Simulation summary

| Compound | Space group | System | Functional | Remark | Result | measured |
|---|---|---|---|---|---|---|
| Ca3Al2Ge3O12 garnet | - | temperature: 600 K | r2SCAN | - | percent 4-phonon contribution to τ⁻¹ of heat-carrying phonons 5; 100 × κ_C/(κ_P + κ_C) 25 | - |
| cubic barium stannate | Pm-3m | antisite Sn on the Ba sublattice (SnBa), growth conditions most conducive to defect formation | r2SCAN with HSE06 band edges | further charges may be stable | E_f(q = +1, E_F = E_VBM) -0.14 eV | - |
| monoclinic calcium lanthanum niobium oxide Ca2LaNbO6 | Pc | Ti dopant on a Nb site (TiNb), growth conditions most conducive to defect formation | r2SCAN with HSE06 band edges | - | formation energy with the Fermi level at midgap 0.11 eV | - |
| monoclinic Hf-Ir-In compound Hf4Ir2In5 | P2/m | - | r2SCAN | - | V_zz(Ir) 30.4 ×10²¹ V/m²; EFG asymmetry (Ir) 0.62; unsigned quadrupole coupling constant (QCC) of Ir 599 MHz; max. NQR freq. (Ir) 318 MHz | - |
| orthorhombic Hf-Pd-Au compound HfPd3Au2 | Cmmm | - | r2SCAN | - | EFG asymmetry (Hf) 0.03; V_zz(Au) -10.9 ×10²¹ V/m²; EFG asymmetry (Au) 0.04 | - |
| trigonal cesium hexafluoroiridate(IV) | P-3m1 | - | r2SCAN | - | magnitude of the Ir spin magnetic moment with spin-orbit coupling 0.05 μ_B | - |
| C14H16N2O8Zn | P-1 | - | r2SCAN+rVV10 shifted to the HSE06 gap | - | V-number 8.0 | - |
| anatase TiO2 | I41/amd | interstitial Ni | r2SCAN with HSE06 band edges | - | charge-state transition level (4+/3+) referenced to the VBM 1.01 eV; charge-state transition level (4+/3+) under the CBM 2.63 eV; charge-state transition level (3+/2+) referenced to the VBM 1.81 eV; charge-state transition level (3+/2+) under the CBM 1.83 eV | - |
| HgCrF6 | P-1 | - | r2SCAN+U | - | mean Hg Bader volume 18.2 Å³; mean Cr Bader volume 6.4 Å³; mean F Bader volume 14.1 Å³ | - |
| triclinic LiH2C5O4 | P-1 | mobile holes (h⁺) | HSE06 + spin-orbit coupling | The holes are so heavy that they may hop rather than move in bands, which the calculation assumes | Seebeck coefficient at 900 K and a carrier concentration of 1e+18 cm⁻³ 797 μV/K; Seebeck coefficient at 900 K and a carrier concentration of 1e+19 cm⁻³ 599 μV/K; Seebeck coefficient at 900 K and a carrier concentration of 1e+20 cm⁻³ 400 μV/K; Seebeck coefficient at 900 K and a carrier concentration of 1e+21 cm⁻³ 199 μV/K | - |
| monoclinic Pt-Cu-Au compound Pt2Cu5Au2 | C2/m | - | r2SCAN | - | V_zz(Pt) -10.3 ×10²¹ V/m²; EFG asymmetry (Pt) 0.17; V_zz(Au) 5.91 ×10²¹ V/m²; EFG asymmetry (Au) 0.41; unsigned quadrupole coupling constant (QCC) of Au 78.1 MHz; max. NQR freq. (Au) 40.2 MHz | - |
| monoclinic Mg-Au-Zn-Ga compound MgAu2Zn2Ga2 | C2/m | - | r2SCAN | - | EFG asymmetry (Mg) 0.33; V_zz(Au) 9.60 ×10²¹ V/m²; EFG asymmetry (Au) 0.01 | - |
| Zr3NiIr2Zn2In | Amm2 | - | r2SCAN | - | unsigned quadrupole coupling constant (QCC) of Ir 636 MHz; max. NQR freq. (Ir) 320 MHz | - |
| (123)-oriented orthorhombic thallium iron sulfide Tl2Fe3S4 surface | Ibam | top layer 2 Fe, then Fe, from the bulk band edges | HSE06 | - | VBM depth below vacuum 5.0 eV | - |
| CoP2 | P21/c | on the r2SCAN structure | G₀W₀@HSE06 | - | calculated lowest direct bandgap 0.87 eV | band gap 0.34 eV (powder, temperature dependence of resistivity) |
| orthorhombic calcium tantalum nitride Ca2TaN3 | Cmc21 | - | r2SCAN | - | polaron mass for holes 8.5 m_0 | - |